{"formula": "triclinic Sn4SiCGe4", "sg": "P1", "case": "(001)-plane biaxial strain: +0.5%", "xc": "GFN1-xTB (tight binding)", "V/N [Å3/atom]": 23.3}
{"formula": "tetragonal Lu2IrCo", "sg": "P4/mmm", "case": "at 10 GPa", "xc": "r2SCAN+SOC", "density of states within about 0.2 eV of the Fermi energy [states/eV per atom]": 0.335, "largest local magnetic moment (spin contribution) [μB]": 1.197, "maximum magnitude of the site-projected orbital moment [μB]": 0.033}
{"formula": "monoclinic Sc3Te2S2", "sg": "C2/m", "xc": "MS0", "calculated bandgap [eV]": 0.00}
{"formula": "HgAsP", "sg": "R3m", "xc": "DFT-LDA", "remark": "doubtful: it includes the strain energy of another functional's geometry", "formation energy from the elements [eV/atom]": 0.15}
{"formula": "corundum-type In2S3", "case": "-0.5% axial strain in the [11-20] direction", "xc": "PET-OMAD-S (machine-learned potential)", "energy relative to the unstrained structure [meV atom⁻¹]": 0.123, "uniaxial stress (+ tensile, − compressive) [GPa]": -0.367}
{"formula": "orthorhombic Ti2NbVSi4", "sg": "Pmmm", "case": "(010)-plane biaxial strain: -1.5%", "xc": "OFR2", "V/N [Å3/atom]": 14.0}
{"formula": "orthorhombic SiN", "sg": "Pnnm", "xc": "GGA-PBEsol", "modulus of rigidity (Hill average) [GPa]": 84.67, "Hill Young's modulus E_H [GPa]": 215.2, "ν_H": 0.271, "polycrystalline longitudinal sound velocity [km/s]": 9.841, "speed of sound (shear waves, polycrystal) [km/s]": 5.516}
{"formula": "monoclinic C8H10N2O3", "sg": "Cc", "case": "at 4 GPa", "xc": "DFT-LDA", "V/N [Å3/atom]": 7.2, "expt.": "C8H10N2O3 (Cc) at ambient pressure: volume = 10.17 Å³/atom (223 K, diffraction)"}